Simulation summary

Formula & Space group & Case & Functional & Result & measured \\
\hline
Li₃Pb & Fm3̄m, No. 225 & - & PBE & magnetic moment per atom 0.00 μ_B/atom & - \\
LiBe2BO4 & Pmn21 & - & PBE & computed electronic band gap 7.51 eV & - \\
LuTaO4 & P21 & compare: structure & PBEsol & PBEsol equilibrium volume 11.08 A^3/atom; formation energy calculated with the PBEsol functional -3.249 eV per atom & LuTaO4 (P2/c): volume = 11.92 Å³/atom (diffraction) \\
Rb₂NaMnBr₆ & I4/m, No. 87 & - & r2SCAN+U & maximum magnetic moment on an individual atom 4.02 μB; μ0M 0.15 T; energy gain of the FM state over the most stable alternative spin configuration 8 meV per magnetic atom & - \\
NaCl-type CdS & - & - & r2SCAN & ρ_calc 5.90 g/cc; formation energy with respect to competing phases 80 meV atom⁻¹ & CdS (greenockite, P63mc): density = 4.8 g/cm³ (specific gravity of mineral) \\
La2UN3 & Immm & - & r2SCAN & computed electronic band gap 0.00 eV & - \\
CdAl₂SiAs₄ & I4̄2m, No. 121 & - & PBE & computed electronic band gap 1.16 eV & - \\
MnRuO₄ & I4₁md, No. 109 & - & r2SCAN+U & ρ_calc 6.11 g/cc & - \\
Ti₃Ga₂ & P4/mbm, No. 127 & - & r2SCAN & maximum magnetic moment on an individual atom 1.08 μB; μ0M 0.00 T; absolute DOS spin polarization at EF 0.0 %; energy gain of the FM state over the most stable alternative spin configuration -63 meV per magnetic atom & - \\
MgZrF₆ & R3̄, No. 148 & - & r2SCAN & computed minimum direct band gap 7.68 eV & - \\
BeAl₂S₄ & I4̄, No. 82 & - & r2SCAN & ρ_calc 2.37 g/cc; formation energy with respect to competing phases 8 meV atom⁻¹; atomisation energy per atom 4.50 eV per atom & - \\
D024 TiPt3 & P63/mmc & - & r2SCAN & volume per atom 15.1 A^3/atom & TiPt3 (P-3m1): volume = 14.61 Å³/atom (diffraction) \\
Sr₂CrRuO₆ & P4/mcc, No. 124 & - & r2SCAN+U & magnetic moment per atom 0.00 μ_B/atom & - \\
NaCuZrS₃ & Cmcm, No. 63 & - & r2SCAN & ρ_calc 3.87 g/cc; formation energy with respect to competing phases -17 meV atom⁻¹; atomisation energy per atom 4.67 eV per atom & - \\
LiMg₂PtIn₂ & F222, No. 22 & - & PBE & magnetic moment per atom 0.00 μ_B/atom & - \\
NaFe₄O₂N₃ & Cmc2₁, No. 36 & - & r2SCAN & maximum magnetic moment on an individual atom 3.34 μB; μ0M 0.00 T; energy gain of the FM state over the most stable alternative spin configuration -694.5 meV per magnetic atom & - \\
LaMgAs₂ & P4/nmm, No. 129 & no spin & r2SCAN & formation energy per atom -1.08 eV per atom & - \\
NaCuRu2O6 & C2/m & - & r2SCAN+rVV10 & formation energy per atom -1.14 eV per atom & - \\
Fe4CoIr3 & Im-3m & - & r2SCAN & ρ_calc 13.52 g/cc; formation energy with respect to competing phases 40 meV atom⁻¹; atomisation energy per atom 5.76 eV per atom; density of states at the Fermi level 0.80 per eV per atom & - \\
ThBC & Cmcm, No. 63 & no spin & r2SCAN & volume per atom 14.7 A^3/atom & - \\
CuGaBr₄ & I4̄, No. 82 & - & PBE & formation energy per atom -0.68 eV per atom & - \\
AgFe₃O₆ & C2/m, No. 12 & - & r2SCAN+U & maximum magnetic moment on an individual atom 3.95 μB; μ0M 0.28 T; energy gain of the FM state over the most stable alternative spin configuration -15 meV per magnetic atom & - \\
RbCuO₂ & Cmcm, No. 63 & - & r2SCAN+rVV10 & magnetic moment per atom 0.00 μ_B/atom & - \\
AlB₄O₆N & P6₃mc, No. 186 & - & HSE06 & computed electronic band gap 9.20 eV & - \\
MnCuAs & Pnma & - & r2SCAN+rVV10 & maximum magnetic moment on an individual atom 4.00 μB; μ0M 0.00 T; energy gain of the FM state over the most stable alternative spin configuration -251 meV per magnetic atom & ordered moment = 4.3 μB (for Mn, give or take 0.2, at 6 K, by neutron diffraction, on a single crystal of Cu₀.₉₈Mn₀.₉₆As) \\
Ba2EuNiTa2O9 & P3m1 & - & r2SCAN+U & volume per atom 13.3 A^3/atom & - \\
Ba₂YF₇ & P1̄, No. 2 & - & r2SCAN & ρ_calc 4.93 g/cc; atomisation energy per atom 5.73 eV per atom & - \\
Y₂ScB₄N & R3̄m, No. 166 & - & r2SCAN & formation energy per atom -1.01 eV per atom & - \\
Ba₃USb₃ & R3c, No. 161 & - & PBE & maximum magnetic moment on an individual atom 2.64 μB; μ0M 0.00 T; absolute DOS spin polarization at EF 0.0 %; energy gain of the FM state over the most stable alternative spin configuration -30 meV per magnetic atom & - \\
K₂CoH₇ & Imm2, No. 44 & no spin & r2SCAN & ρ_calc 1.83 g/cc; atomisation energy per atom 2.50 eV per atom & - \\
TlLuS₂ & P6₃/mmc, No. 194 & - & r2SCAN+rVV10 & magnetic moment per atom 0.00 μ_B/atom & - \\
CsRb3O2 & R-3m & - & HSE06 & volume per atom 31.7 A^3/atom & - \\